First-principles data

coronene (C₂₄H₁₂); r2SCAN+rVV10; mean atomic volume 9.4 Å³ per atom [expt.: volume 9.92 Å³/atom (diffraction)]
C₃H₃BrN₂O₃ (space group No. 11), (001) in-plane biaxial strain of -0.5%; DFT (LDA); calculated Eg 3.10 eV